strontium manganese oxide SrMn₃O₄ (space group P6₃mc, no. 186); r²SCAN+U, by a search for non-collinear orders; net magnetic moment (non-collinear calculation): 0.00 μB per formula unit
InGe₃N₅ (space group Pna2₁, no. 33); r²SCAN; total magnetic moment per atom: 0.00 μB per atom
lead tin telluride PbSn₃Te₄ (space group Pm3̄m, no. 221); r²SCAN+rVV10; modulus of rigidity (G): 29 GPa; E: 72 GPa
zirconium nickel phosphide ZrNiP (space group P6̄m2, no. 187); r²SCAN+rVV10; enthalpy of formation: -1.27 eV per atom
cadmium orthosilicate (space group I4/mmm, no. 139); r²SCAN; enthalpy of formation: -1.82 eV per atom
intermetallic NiPd₂ (space group I4/mmm, no. 139), double counting: fixed, kelvin: 600; PBEsol+DMFT at 600 K with a fixed double counting, paramagnetic; charge gap of the paramagnetic DMFT solution: 0.0 eV; mass renormalisation factor within DMFT: 1.90; Sommerfeld coefficient γ per formula unit from DMFT: 34.1 mJ/(mol K²); largest long-lived local moment along one axis in paramagnetic DMFT: 0.60 μ_B; largest single-axis instantaneous local moment from dynamical mean-field theory: 1.08 μ_B
titanium niobium selenide TiNbSe₃ (space group P6₃22, no. 182); vdW-DF3-opt2; enthalpy of formation: -1.08 eV per atom
barium scandium selenide Ba₂Sc₂Se₅ (space group Pnma, no. 62); r²SCAN; computed E_g (direct): 1.77 eV
tantalum hydride Ta₄H₃ (space group I4̄3d, no. 220), (321)-oriented surface; r²SCAN; γ_surf: 2.19 J m⁻²
Be₂₃Si₃P₁₄ (space group Pm, no. 6); r²SCAN; compression modulus: 91 GPa
zinc molybdate (space group P6₃mc, no. 186); r²SCAN; volume per atom: 25.5 Å³/atom [experiment: ZnMoO4 (P-1): volume 14.27 Å³/atom (diffraction)]
magnesium metasilicate (space group P6₃/mmc, no. 194); DD-r²SCANH; excess of the smallest direct bandgap over the fundamental bandgap at the DD-r2SCANH level: 0.71 eV
copper zirconium nitride CuZr₂N₃ (space group R3m, no. 160), (011̄5)-oriented surface; r²SCAN (remark: may be polar); γ_surf: 1.24 J m⁻²
Y2AgNiO5 (space group Immm); r²SCAN+U; volume per atom: 13.6 Å³/atom
thallium gold selenide TlAuSe (space group Pmma, no. 51); r²SCAN; total magnetic moment per atom: 0.00 μB per atom
Sc4Co3NiIn2 (space group Amm2); r²SCAN; computed bandgap: 0.00 eV
CaCuZnMnSe4 (space group I-4); r²SCAN; density ρ: 4.85 g/cc; energy relative to competing phases: 150 meV per atom; cohesive energy: 3.53 eV per atom; density of states at the Fermi level: 0.24 per eV per atom
intermetallic Ti₃Mo (space group Pm3̄n, no. 223), double counting: fixed, bands: r2scan, kelvin: 600; r²SCAN+DMFT at 600 K with a fixed double counting, paramagnetic; charge gap of the paramagnetic DMFT solution: 0.0 eV; mass renormalisation factor within DMFT: 1.18; largest long-lived local moment along one axis in paramagnetic DMFT: 0.23 μ_B; largest single-axis instantaneous local moment from dynamical mean-field theory: 1.76 μ_B
manganese palladium sulfide Mn₂Pd₃S₆ (space group P3̄m1, no. 164); r²SCAN; volume per atom: 20.9 Å³/atom
Li2FeP4O12 (space group Pc); HSE; computed bandgap: 4.56 eV
zinc tin sulfide ZnSnS (space group P2₁, no. 4); r²SCAN+rVV10; total magnetic moment per atom: 0.00 μB per atom
titanyl nitrate (space group P2₁/m, no. 11); r²SCAN+rVV10; volume per atom: 12.0 Å³/atom
TiW2O6 (space group Cmmm); r²SCAN+U; largest site-resolved magnetic moment: 0.85 μ_B; μ_0M_s: 0.00 T
calcium chloride (space group Fm3̄m, no. 225), (111)-oriented surface; r²SCAN; γ_surf: 0.21 J m⁻²